Simulation summary

[DFT (LDA)] TiSeS [P-3m1]: density of states within about 0.2 eV of the Fermi energy = 0.288 states/eV per atom
[rSCAN] indium monotelluride [P63/mmc, no. 194], on the lattice of InSe: theoretical min. direct gap = 1.684 eV [experiment: unstrained InTe (tetragonal TlSe-type, I4/mcm): band gap = 0.4 eV (77 K, scanning tunnelling spectroscopy)]
[SevenNet-0 (machine-learned potential)] HfSiTe, sheet, +2% biaxial strain in its plane: lowest optical phonon frequency at Γ (imaginary shown as negative) = 41.54 cm⁻¹
[DFT-PBEsol] BaSr2O3 [P-3m1, no. 164], -2% uniaxial strain along [0001]: lowest optical phonon frequency at Γ (imaginary shown as negative) = 69.76 cm⁻¹
[DFT-r2SCAN] TaNbP2 [Pmmn, no. 59]: formation energy from the elements = -0.6 eV/atom
[PBE+D3(BJ)] Sn3S2Se4 [R3], at 1.5 GPa: ΔV/V = -4.232 %
[WC] CuCo3 [Cmmm, no. 65], on the lattice of IrCo3: total magnetic moment per atom = 1.3 μB per atom
[PET-OMat-S (machine-learned potential)] Mg2Hg4S3Te3 [P3m1, no. 156]: mean atomic volume = 30 A^3/atom
[DFT-PBE] Rh2CdSn [Fm-3m, no. 225], on the lattice of Rh2CuSn: theoretical energy band gap = 0.0 eV
[SevenNet-0 (machine-learned potential)] CdGa5P4 [R3m, no. 160]: bulk modulus = 56 GPa
[vdW-DF-cx] OsGa3 [P42/mnm, no. 136]: conduction-band effective mass = 0.57 m_e
[DFT-PBEsol] InGaPAs [Cm], +0.75% uniaxial strain along [010]: mean atomic volume = 24 A^3/atom
[optB88-vdW] Mg2Zn2S3Se [Amm2, no. 38], +2% biaxial strain in the (100) plane, other dimensions held: conduction-band effective mass = 0.18 m_e
[GLLB-SC] aluminum arsenate [I-4, no. 82]: theoretical min. direct gap = 7.696 eV
[DFT (LDA)] high quartz (silica), +3% biaxial strain in the (11-20) plane: mean atomic volume = 14 A^3/atom [experiment: unstrained SiO2 (P6222): volume = 13.23 Å³/atom (diffraction)]
[DFT-PBEsol] Nb6CN2 [P312, no. 149]: mean atomic volume = 13 A^3/atom